When TaW₆Mo intermetallic (space group #166) (applied [0001]–[11̄00] shear of +2.25%) is calculated with rev-vdW-DF2, the DOS near EF (about ±0.2 eV) is 0.399 states/eV per atom. We ran WC on Nb₃Mo₂CN₄ (space group #38) (under biaxial strain of +0.75% in the (001) plane) and found that its DOS near EF (about ±0.2 eV) is 0.212 states/eV per atom, its strain-induced change in total energy is 2.934 meV/atom and its mean biaxial stress (tension positive) is 5.827 GPa. When SnPbSi₂Ge₄ (space group #42) (under biaxial strain of -4.5% in the (001) plane) is calculated with RPBE, the DOS near EF (about ±0.2 eV) is 0.073 states/eV per atom. When CaMnBi2 (P4/nmm) is measured, the ordered moment is 3.68 μB (single crystal, for Mn, 50 K, single-crystal neutron diffraction). When CaMnBi₂ intermetallic (space group #129) is calculated with LDA (VWN), the DOS near EF (about ±0.2 eV) is 0.387 states/eV per atom and the maximum site-projected spin moment is 3.566 Bohr magnetons. We ran LDA on the niobium sulfide NbS₂ (space group #164) and found that its DOS near EF (about ±0.2 eV) is 0.548 states/eV per atom and its average electron speed at the Fermi level is 4.812 10⁵ m/s. We ran r2SCAN+rVV10 on the vanadium tin sulfide VSn₂S₆ (space group #164) (+1.5% axial strain in the [0001] direction) and found that its DOS near EF (about ±0.2 eV) is 0.284 states/eV per atom, its spin polarization P close to the Fermi level is 95.00 % and its maximum site-projected spin moment is 1.367 Bohr magnetons. We ran r²SCAN on IrRh₂Sn intermetallic (space group #139) (+1.2% axial strain in the [001] direction) and found that its DOS near EF (about ±0.2 eV) is 1.131 states/eV per atom, its average electron speed at the Fermi level is 2.327 10⁵ m/s, its strain-induced change in total energy is 1.504 meV/atom and its uniaxial stress (tension positive) is 2.796 GPa. When NbMoCN (space group #5) is calculated with GGA-PBE, the DOS near EF (about ±0.2 eV) is 0.170 states/eV per atom. We ran r²SCAN on ordered Hf₀.₅Zr₀.₅ (space group #187) (under biaxial strain of +2% in the (0001) plane) and found that its DOS near EF (about ±0.2 eV) is 0.741 states/eV per atom, its average electron speed at the Fermi level is 3.933 10⁵ m/s, its strain-induced change in total energy is 11.00 meV/atom and its mean biaxial stress (tension positive) is 3.807 GPa. When the hafnium titanium niobium nitride HfTiNbN₃ (space group #156) (under biaxial strain of -2.4% in the (0001) plane) is calculated with r²SCAN, the DOS near EF (about ±0.2 eV) is 0.383 states/eV per atom. When Zn₂SbBr (space group #166) is calculated with GGA-PBE, the DOS near EF (about ±0.2 eV) is 0.285 states/eV per atom and the average electron speed at the Fermi level is 7.756 10⁵ m/s. When ordered Sn₁.₅Ge₀.₅C (space group #119) (+1.5% axial strain in the [110] direction) is calculated with GGA-PBE (remark: doubtful), the DOS near EF (about ±0.2 eV) is 0.107 states/eV per atom. Experiment gives YAl2 (Fd-3m) at ambient pressure a melting point of 1758 K. When cubic Laves phase YAl₂ (under 0.5 GPa pressure) is calculated with r²SCAN, the DOS near EF (about ±0.2 eV) is 0.555 states/eV per atom and the m.p. is 1913 K. We ran GGA-PBE on AuAgSn₃ intermetallic (space group #5) and found that its DOS near EF (about ±0.2 eV) is 0.374 states/eV per atom. We ran SCAN on Ni2AsSb (space group P-6m2) (at 2 GPa) and found that its DOS near EF (about ±0.2 eV) is 0.426 states/eV per atom and its average electron speed at the Fermi level is 6.681 10⁵ m/s. When Ti₃MoCN (space group #44) is calculated with GGA-PBEsol, the DOS near EF (about ±0.2 eV) is 0.481 states/eV per atom. When Sb₄Bi₃Cl₃ (space group #12) is calculated with AM05, the DOS near EF (about ±0.2 eV) is 0.436 states/eV per atom. When the cadmium telluride CdTe (space group #225) (in the unit cell of MnTe) is calculated with GGA-PBEsol, the DOS near EF (about ±0.2 eV) is 0.379 states/eV per atom and the average electron speed at the Fermi level is 7.261 10⁵ m/s. We ran GGA-PBE on Hf₂ZrC₂N (space group #156) and found that its DOS near EF (about ±0.2 eV) is 0.167 states/eV per atom, its intraband plasma frequency ωp (isotropic average) is 5.257 eV, its free-carrier plasma energy in the ab plane is 5.672 eV, its ħω_p,c is 4.308 eV, its ⟨ρλ⟩ (orientational average) is 15.80 10⁻¹⁶ Ω m² and its basal-plane ρλ is 13.58 10⁻¹⁶ Ω m². We ran GGA-PBE on the lead silicide PbSi₂ (space group #12) (under biaxial strain of -1.6% in the (001) plane) and found that its DOS near EF (about ±0.2 eV) is 0.121 states/eV per atom, its strain-induced change in total energy is 4.505 meV/atom and its mean biaxial stress (tension positive) is -1.664 GPa. We ran GGA-PBEsol on WGeSi (space group #107) (under biaxial strain of -1% in the (001) plane) and found that its DOS near EF (about ±0.2 eV) is 0.169 states/eV per atom, its average electron speed at the Fermi level is 5.074 10⁵ m/s, its strain-induced change in total energy is 4.807 meV/atom and its mean biaxial stress (tension positive) is -5.017 GPa. When cubic SrMoO3 (space group Pm-3m) is calculated with LDA, the DOS near EF (about ±0.2 eV) is 0.347 states/eV per atom. When Si₇C (space group #38) (under biaxial strain of -2.4% in the (001) plane) is calculated with LDA, the DOS near EF (about ±0.2 eV) is 0.103 states/eV per atom. When L10 MgIn (under biaxial strain of +2% in the (110) plane) is calculated with revTPSS, the DOS near EF (about ±0.2 eV) is 0.405 states/eV per atom, the average electron speed at the Fermi level is 12.65 10⁵ m/s, the strain-induced change in total energy is 4.755 meV/atom and the mean biaxial stress (tension positive) is 1.837 GPa. We ran LDA on VGe₂As (space group #160) and found that its DOS near EF (about ±0.2 eV) is 0.656 states/eV per atom and its average electron speed at the Fermi level is 2.755 10⁵ m/s. We ran revTPSS on ordered SnSi₁.₅Ge₀.₅C₂ (space group #160) and found that its DOS near EF (about ±0.2 eV) is 0.179 states/eV per atom. When PtRu5 (space group P-3m1) is calculated with GGA-PBEsol, the DOS near EF (about ±0.2 eV) is 1.026 states/eV per atom. When CsCl-type ScCd (under 1 GPa pressure) is calculated with GGA-PBE, the DOS near EF (about ±0.2 eV) is 1.070 states/eV per atom, the average electron speed at the Fermi level is 3.285 10⁵ m/s, the shear modulus (VRH average) is 34.43 GPa, the Hill-averaged Young's modulus is 89.09 GPa, the C11 is 91.77 GPa and the C12 is 61.99 GPa. We ran GGA-PBE on Cu₅Ni₂Pt intermetallic (space group #6) (under 6 GPa pressure) and found that its DOS near EF (about ±0.2 eV) is 0.671 states/eV per atom. When the titanium tin tantalum sulfide TiSnTaS₆ (space group #156) (under biaxial strain of +1% in the (0001) plane) is calculated with LDA, the DOS near EF (about ±0.2 eV) is 0.300 states/eV per atom. Measurements on Tc (P63/mmc) find a melting point of 2445 K (hcp). We ran GGA-PBEsol on hcp Tc (space group P63/mmc) and found that its DOS near EF (about ±0.2 eV) is 0.967 states/eV per atom, its average electron speed at the Fermi level is 5.172 10⁵ m/s and its m.p. is 2471 K. We ran PBE+D3(BJ) on TaWS₂Se₂ (space group #156) and found that its DOS near EF (about ±0.2 eV) is 0.427 states/eV per atom, its intraband plasma frequency ωp (isotropic average) is 2.121 eV, its free-carrier plasma energy in the ab plane is 2.524 eV, its ħω_p,c is 0.868 eV, its ⟨ρλ⟩ (orientational average) is 30.12 10⁻¹⁶ Ω m² and its basal-plane ρλ is 21.04 10⁻¹⁶ Ω m².